DFT results

ordered Ba$_{0.5}$Sr$_{0.5}$Mo$_{0.5}$W$_{0.5}$O$_{4}$ in I$\bar{4}$, same cell size and shape as BaCaMoWO$_{8}$
functional: DFT (PBEsol)
remark: doubtful
harmonic average of the effective mass of holes over crystal directions: 2.534 m0

SbNbS$_{4}$ in P$\bar{6}$m2
functional: DFT-LDA
elastic tensor component C$_{33}$: 69.92 GPa
elastic tensor component C$_{44}$: 1.74 GPa

Ta in Im$\bar{3}$m
functional: r2SCAN meta-GGA
volume: 18 Å3/atom
experimental value: volume = 18.06 Å³/atom (diffraction)

RuNiSi$_{4}$ in R$\bar{3}$m, under an applied pressure of 4.5 GPa
functional: DFT (PBEsol)
calculated electronic band gap: 0.0 eV

ordered Sn$_{0.75}$Ge$_{0.25}$O$_{2}$ in C2/m, -3% (001) biaxial strain
functional: DFT (PBEsol)
volume: 11 Å3/atom

AuCoSn$_{8}$ in C222
functional: optB88-vdW
remark: doubtful
density of states N(E) averaged over approximately E$_{F}$ ± 0.2 eV: 0.426 states/eV per atom

VMo$_{4}$Si$_{10}$ in I4/mmm
functional: DFT (PBEsol)
calculated electronic band gap: 0.0 eV

YIn$_{2}$AlN$_{4}$ in I4/mmm, under an applied pressure of 8 GPa
functional: HSE03
calculated electronic band gap: 1.2 eV

LaFe$_{10}$Ga$_{3}$C in Fmm2
functional: DFT (PBE)
cell length a: 11.76 Å
unit cell dimension b: 11.86 Å
lattice constant c: 11.51 Å

K$_{4}$Sb$_{2}$O$_{5}$ in Amm2
functional: DFT (PBE)
volume: 22 Å3/atom

CdCo$_{2}$O$_{3}$ in Cm
functional: DFT (PBE)
remark: doubtful
density of states N(E) averaged over approximately E$_{F}$ ± 0.4 eV: 0.486 states/eV per atom

Pb2SnTiO6 in R3m
functional: SevenNet-l3i5 (machine-learned potential)
volume: 14 Å3/atom

HfPtS$_{2}$Te$_{2}$ in Pm, +2% equibiaxial strain in (001), other strain components zero
functional: rev-vdW-DF2
energy relative to the unstrained structure: 4.850 meV/atom
mean in-plane stress σ$_{∥}$ (positive = tensile): 1.665 GPa

In$_{5}$N$_{2}$P$_{3}$ in Cm, -1% (11$\bar{2}$0) biaxial strain
functional: TPSS
density of states N(E) averaged over approximately E$_{F}$ ± 0.2 eV: 0.084 states/eV per atom

Ti$_{4}$CN$_{3}$ in C2/m, +0.8% uniaxial strain parallel to [100]
functional: DFT-LDA
volume: 9 Å3/atom

SrSi$_{6}$N$_{8}$ in Imm2
functional: HSE06@PBE
calculated electronic band gap: 4.5 eV
experimental value: band gap = 3.6 eV (powder, diffuse reflectance edge)

rutile VO$_{2}$, -2.4% uniaxial strain parallel to [001]
functional: DFT (PBE)
volume: 10 Å3/atom
experimental value: unstrained VO2 (P42/mnm): volume = 9.77 Å³/atom (diffraction)

Sb$_{2}$S$_{2}$Te in I4/mmm, under an applied pressure of 1 GPa
functional: SevenNet-0 (machine-learned potential)
volume: 25 Å3/atom

HfNbC2 in R-3m
functional: WC
density of states N(E) averaged over approximately E$_{F}$ ± 0.2 eV: 0.320 states/eV per atom
mean Fermi speed: 6.330 10⁵ m/s

ordered In$_{0.5}$Ga$_{0.5}$As$_{0.25}$Sb$_{0.75}$ in Cm, +1.5% equibiaxial strain in (001), other strain components zero
functional: PBE0
calculated electronic band gap: 0.8 eV

AgBiO$_{2}$ in Pmc2$_{1}$
functional: DFT-LDA
remark: doubtful: it relaxed to a cell whose proportions differ from the given one's by over 8%
calculated electronic band gap: 0.4 eV

MgSbF5 in P21/c, -0.8% biaxial strain in the (010) plane
functional: DFT (PBE)
cell length a: 5.597 Å
unit cell dimension b: 10.22 Å
lattice constant c: 8.058 Å
crystallographic density D$_{x}$: 4.003 g/cm3
mean nearest-neighbour distance: 2.005 Å
d$_{min}$(Sb–first shell): 2.028 Å

SrCoGeO$_{4}$ in Pnma
functional: r2SCAN meta-GGA
magnetization M: 0.0 Bohr magnetons per atom

zircon-type ScPO4 in I41/amd, +0.75% uniaxial strain along [110]
functional: DFT (PBEsol)
remark: doubtful
harmonic average of the effective mass of holes over crystal directions: 2.469 m0